First-principles data

crystal & space group & functional & G_iso [GPa] & effective isotropic Young modulus Y [GPa] & isotropic Poisson's ratio & elastic stiffness c11 [GPa] & elastic stiffness c12 [GPa] & elastic stiffness c13 [GPa] & experiment \\
\hline
matlockite-type PbBrF & - & revTPSS & 18.6 & 48.9 & 0.312 & 75.4 & 39.8 & 35.3 & - \\
Ni31Si12 & P321 & B3LYP & 46.8 & 129 & 0.382 & 252 & 159 & 150 & Ni31Si12 (P321): Young's modulus 177 GPa (average in polycrystalline thin film) \\
kosmochlor (NaCrSi2O6) & - & r2SCAN0 & 85.9 & 214 & 0.247 & 244 & 98.7 & 63.1 & - \\
zinc-blende CdSe & F-43m & LAK & 14.9 & 40.7 & 0.362 & 61.2 & 43.1 & 43.1 & CdSe (F-43m): Young's modulus 53 GPa (film, on GaSb (211)B substrate, nanoindentation); CdSe (P63mc): shear modulus 15.3 GPa, Poisson's ratio 0.38 (polycrystal, 295 K, from pulse-echo speeds of sound) \\